Computed values

Compound & Symmetry & Case & Theory & Remark & Result & experiment \\
\hline
monoclinic TaPt$_8$Cu$_3$(001) surface & C2/m & slab: large & RPBE & - & O adsorption energy (RPBE) 1.75 eV; *OH adsorption energy ΔE from RPBE 0.84 eV; difference in adsorption energy (O minus OH) calculated with the RPBE functional 0.90 eV & - \\
BaRuO3 & Cmcm & - & r2SCAN meta-GGA & - & V/N 18.4 A^3/atom & BaRuO3 (R-3m): volume = 13.78 Å³/atom (diffraction) \\
trigonal Zn$_2$P(10-11) surface & P-3m1 & - & r2SCAN meta-GGA & on (10−11), O next to Zn, H to P & H$_2$O dissociation barrier starting from the gas-phase molecule at the r2SCAN level 0.28 eV; energy barrier for H$_2$O dissociation from the molecularly adsorbed state (r²SCAN) 0.79 eV; TS energy for H$_2$O bond scission calculated with the r2SCAN meta-GGA 0.28 eV & - \\
hexagonal Zr$_3$TaMo$_4$C$_8$ & P6$_3$/mmc & - & r2SCAN meta-GGA & - & shear modulus 193 GPa; Young's modulus 479 GPa & - \\
VWO4 & Pbcn & - & r2SCAN meta-GGA & the magnetic order is undecided & magnetic moment 0.00 μB per atom & - \\
monoclinic BaPd$_7$ClF$_{15}$ & Pm & - & r2SCAN0 & - & theoretical density 5.46 g/cm3; formation energy ΔE$_{cp}$ relative to the most competing phases 54 meV/atom & - \\
monoclinic RuAsTe & P2$_1$/c & H in an interstitial position (H$_{\mathrm{i}}$) & a hydrogen-like model (on r2SCAN+rVV10's band mass) & a hydrogen-like estimate & donor ionization energy ΔE$_D$ from the conduction band edge 0.02 eV; depth of the deepest CTL from the closest band edge 0.02 eV & - \\
ZrSnSi & P4/nmm & - & r2SCAN meta-GGA & - & theoretical density 6.41 g/cm3; cohesive energy 4.95 eV atom⁻¹; Fermi-level density of states 0.536 per eV per atom & - \\